Computed values

| crystal | space group | system | method | remark | result | experimental value |
|---|---|---|---|---|---|---|
| 1T-SnSe₂ | P3̄m1 | two-dimensional (2D) nanosheet, 1 monolayer | HSE06@PBE | - | computed lowest direct band-gap energy E_dir 1.756 eV | bulk SnSe2 (CdI2 type, P-3m1): smallest direct gap = 1.62 eV (single crystal, 300 K, forbidden direct transitions, optical absorption edge) |
| 4H-SiC | P6₃mc | - | GFN1-xTB (tight binding) | - | volume per atom 11.3 Å3/atom | SiC (27-layer polytype, R3m): volume = 10.34 Å³/atom (diffraction) |
| VTaC₂ | P6̄ | - | GGA-PBE | - | a-axis lattice constant 5.095 Å; cell parameter along the c axis 5.893 Å; crystallographic density D_x 9.623 g/cm3; average nearest-neighbour interatomic distance 2.075 Å; mean bond length at the V site for 3-fold coordination 2.052 Å | - |
| NaBi | P4/mmm | (101) surface, 14.1 Å film | r2SCAN+rVV10 | doubtful: it includes the strain energy of another functional's geometry | surface energy γ 0.40 J m-2 | - |
| Ga₂AlN₃(010) | Imm2 | 4.7 Å thin film | PBE+D3(BJ) | - | EA 4.00 eV | - |
| Rb₂AgSb | Cmcm | Mg incorporated on the Ag sublattice (Mg(Ag)), x_Mg = 25% | GGA-PBEsol | doubtful | net spin magnetisation per cell 0.049 μB; maximum local spin moment 0.001 μB | - |
| spinel CdCr2Se4 | Fd-3m | - | PBE0 | - | computed largest spacing between adjacent energy levels near the Fermi level 1.976 eV; computed occupied-unoccupied gap 1.976 eV; maximum local spin moment 3.197 μB | band gap = 1.3 eV (300 K) |
| ordered In₀.₆Ga₀.₄As₀.₂Sb₀.₈ | R3m | - | GGA-PBE | without LO-TO splitting | highest-frequency Γ mode without LO–TO splitting 222 cm-1 | - |